crystal & space group & case & theory & volume [Å³ per atom] & expt. \\
\hline
Cd4SnSiO8 & F-43m & - & PBE & 13.4 & - \\
PbCdS2O6 & Pm & +2% uniaxial strain along [001] & LDA & 12.7 & - \\
Li2Ga2SeTe3 & Fmm2 & at 4.5 GPa & PBE & 22.7 & - \\
ZrN & P63/mmc & initialized in the P-3m1 phase & PET-OMat-S (machine-learned potential) & 12.1 & ZrN (Fm-3m): volume 11.99 Å³/atom (diffraction) \\
In3AlP4 & P-43m & -2.4% (001) biaxial strain & r²SCAN & 23.7 & - \\
TaNb3N4 & Pmm2 & +1.5% biaxial strain in the (001) plane & PBEsol & 10.9 & - \\
PtS2 & P-3m1 & +2% (0001) biaxial strain & PBE+D3(BJ) & 17.4 & unstrained PtS2 (P-3m1): volume 18.26 Å³/atom (diffraction) \\
MgCdZn2O4 & P-42m & - & PBE & 13.3 & - \\